Within PET-OMat-S (machine-learned potential), LaRu3Pb2 (space group P6/mmm, hexagonal) is found to have a cell volume per atom of 21.4 Å^3/atom.
Within PBE, a nanosheet of BiSbSTe2 (strained -1% along both in-plane axes) is found to have a VBM depth below vacuum of 5.12 eV.
Within r2SCAN, Ge3Sb4 (space group Fd-3m, cubic) is found to have a formation energy of 0.35 eV per atom.
SrCu2B2O6 (space group I4/mcm) (+3% biaxial strain in the (100) plane) was studied in PBE (remark: not the ground state; doubtful), where its magnetic moment equals 0.00 μB/atom.
Within MACE-MPA-0+D3(BJ) (machine-learned potential), Lu2TaNbO8 (space group P2) (-0.75% uniaxial strain along [100]) is found to have a cell volume per atom of 11.8 Å^3/atom.
Within PBEsol, GeSi2O6 (space group C222, orthorhombic) (under uniaxial strain of +1% in the [100] direction) is found to have a cell volume per atom of 14.7 Å^3/atom.
Within PBE, BaB6 (space group Pm-3m, cubic) (remark: without LO-TO splitting) is found to have a highest optical phonon frequency at Γ of 1064 cm^-1.
Within MACE-MPA-0 (machine-learned potential), FeCo2Pt2 (space group I4/mmm, tetragonal) is found to have an incompressibility of 210 GPa.
Within PBEsol, CoNi4Si10 (space group Immm, orthorhombic) is found to have a wavenumber of the lowest-lying optical phonon at the Brillouin zone centre (negative if imaginary) of 102.9 cm^-1.
Within LDA, ZrNiCu (space group P-62m, hexagonal) (under uniaxial strain of +0.75% in the [1-100] direction) is found to have a near-Fermi-level density of states (DOS, window half-width ≈ 0.2 eV) of 0.735 states/eV per atom.
Within LDA, ordered Ge0.25Si0.75 (space group R3m, rhombohedral) (+1.5% equibiaxial strain in (0001), other strain components zero) is found to have a strain energy of 6.384 meV per atom and an average in-plane normal stress (+ tensile, − compressive) of 3.289 GPa.
A nanosheet of BaIn2Te4 was studied in LDA, where its E_vac − E_CBM equals 5.24 eV.
Mg2PbAsBr3 (space group P4/mmm, tetragonal) was studied in PBE+D3, where its calculated E_gap equals 0.00 eV.
Ag6SiCrO8 (space group R3) (on the lattice of Ag6SiMoO8) was studied in PBE (remark: doubtful), where its electron effective mass m* equals 0.75 m0.
Within AM05, RbO4I (space group F-43m, cubic) is found to have an electron effective mass m* of 0.62 m0.
Ta2NbMoP4 (space group P3m1) was studied in r2SCAN, where its cell volume per atom equals 15.5 Å^3/atom.
YLaTa2O8 (space group C2) was studied in MACE-MPA-0 (machine-learned potential), where its Hill-averaged shear modulus GH equals 61.18 GPa and its VRH Young's modulus equals 159.9 GPa.
Ba2ScTaO6 (space group P4/mmm, tetragonal) was studied in revPBE, where its calculated E_gap equals 1.09 eV. Measurements on Ba2ScTaO6 (Fm-3m) find a band gap of 4.66 eV (powder, diffuse reflectance).
Within PBE, a nanosheet of ordered GeS0.5Se0.5 (strained +1% along both in-plane axes) (remark: without LO-TO splitting) is found to have a highest optical phonon frequency at Γ of 314 cm^-1.
NbVC2 (space group P4/mmm, tetragonal) was studied in PBEsol, where its θD^el equals 853.1 K.
Within PBEsol, Al3Ta3N8 (space group Pm, monoclinic) (ε_biax = -1.5% in the (001) plane) is found to have a calculated minimum direct band gap of 2.342 eV.
Within SCAN, TiNbCN (space group P4/mmm) is found to have a formation energy of -1.26 eV per atom.
Sn2Pb3CGe4 (space group Imm2, orthorhombic) was studied in PET-OMAD-S (machine-learned potential), where its formation energy equals 0.47 eV per atom.
Cu2As2O7 (space group C2, monoclinic) (ε_biax = -2% in the (100) plane) was studied in PBE (remark: not the ground state), where its magnetic moment equals 0.17 μB/atom.
Within PBE, Li2AgAs (space group Cmcm) is found to have a formation energy of -0.48 eV per atom.
Within r2SCAN, ZrTi3Si4 (space group Pm) (+0.5% biaxial strain in the (001) plane) is found to have a cell volume per atom of 15.6 Å^3/atom.
Within PET-MAD-S 1.6 (machine-learned potential), Ag2ZnSnS4 (space group I-42m) (+1.5% biaxial strain in the (110) plane) is found to have a strain energy of 3.302 meV per atom and an average in-plane normal stress (+ tensile, − compressive) of 1.516 GPa.
Within r2SCAN, ThIrAl (space group P-62m) is found to have a near-Fermi-level density of states (DOS, window half-width ≈ 0.2 eV) of 0.534 states/eV per atom.
TaC (space group P63/mmc, hexagonal) was studied in PBEsol, where its near-Fermi-level density of states (DOS, window half-width ≈ 0.2 eV) equals 0.438 states/eV per atom.
BAs (space group P63/mmc, hexagonal) was studied in PW91, where its cell volume per atom equals 12.7 Å^3/atom. In the lab, BAs (F-43m) shows a volume of 13.63 Å³/atom (diffraction).
Within PBE, Re2MoO9 (space group P4/mmm, tetragonal) (ε_biax = +1.2% in the (001) plane) is found to have an a-axis lattice constant of 3.845 Å, a c of 11.39 Å, a density of 6.039 g/cc, an average nearest-neighbor distance of 1.902 Å, a minimum first-shell coordination distance d_min of Re of 1.867 Å and a longest Re–X distance (X = first-shell neighbor) of 1.923 Å.
Ta2NbN3 (space group P63/mmc, hexagonal) was studied in PET-OMat-S (machine-learned potential), where its wavenumber of the lowest-lying optical phonon at the Brillouin zone centre (negative if imaginary) equals 66.19 cm^-1.